We ran PBEsol on BiRuO3 [R3m] and found that its electronic density of states near the Fermi level (within about 0.2 eV) is 0.596 states/eV per atom. When unstrained C (Fd-3m) is measured, the volume is 5.67 Å³/atom (323 K, diffraction). We ran GFN1-xTB (tight binding) on carbon [No. 166] ((0001)-plane biaxial strain: +0.8%) and found that its atomic volume is 8.8 Å³/atom. When CaInAs [No. 194] is calculated with PBEsol (remark: doubtful), the electronic density of states near the Fermi level (within about 0.2 eV) is 0.524 states/eV per atom. We ran SevenNet-0 (machine-learned potential) on Sr2ZrNbO6 [No. 12] and found that its Voigt–Reuss–Hill shear modulus is 56.56 GPa, its polycrystalline Young's modulus (Hill) is 150.7 GPa, its polycrystalline Poisson's ratio ν (Hill average) is 0.332, its aggregate compressional wave velocity V_P is 6.451 km s⁻¹, its speed of sound (shear waves, polycrystal) is 3.232 km s⁻¹ and its Debye temperature derived from elastic moduli is 448.2 K. When unstrained PtSi (Pnma) is measured, the volume is 14.95 Å³/atom (diffraction). We ran MACE-MPA-0 (machine-learned potential) on orthorhombic platinum silicide [No. 62] ((010)-plane biaxial strain: -1.5%) and found that its atomic volume is 15.0 Å³/atom. When ZrNb4VN6 [P3m1] is calculated with PBE, the electronic density of states near the Fermi level (within about 0.4 eV) is 0.529 states/eV per atom. We ran LDA on GeSc4Te7 [P-3m1] and found that its lowest optical-branch frequency at the BZ center (negative for an imaginary mode) is 17.18 cm⁻¹. As measured, K2Te (Fm-3m) has a volume of 46.50 Å³/atom (diffraction). When K2Te [Pnma] is calculated with PBEsol, the atomic volume is 39.7 Å³/atom. When La2GaScO6 [P4/mmm] (at 20 GPa) is calculated with PBEsol, the calculated smallest valence-to-conduction band gap at the same k-point is 2.797 eV. We ran PBEsol on Co4FePt3 [No. 139] ((001)-plane biaxial strain: +1%) and found that its density of states at the Fermi level is 1.143 states/eV per atom, its largest on-site spin moment is 2.904 μB and its average in-plane stress (σ_xx + σ_yy)/2 (tensile > 0) is 3.025 GPa. We ran PBE on WC-type tantalum monocarbide (remark: doubtful: it includes the strain energy of another functional's geometry) and found that its relative energy (rocksalt phase = 0) is 416.5 meV per atom. We ran SevenNet-l3i5 (machine-learned potential) on MgIn2HfO6 [No. 187] and found that its formation enthalpy is -2.18 eV/atom. We ran PW91 on L12 AuTi3 and found that its formation enthalpy is -0.24 eV/atom. We ran rigid-ion Morse (force field) on SnGeSi2O8 [No. 143] ((0001)-plane biaxial strain: +1.6%) and found that its atomic volume is 20.4 Å³/atom. When SrMnCoAs2 [No. 119] ((001)-plane biaxial strain: -0.8%) is calculated with MACE-MPA-0 (machine-learned potential), the E_strain is 0.602 meV per atom and the average in-plane stress (σ_xx + σ_yy)/2 (tensile > 0) is -0.622 GPa. We ran r2SCAN on Hg3SeTe2 [P-3m1] (remark: doubtful) and found that its electronic density of states near the Fermi level (within about 0.2 eV) is 0.491 states/eV per atom.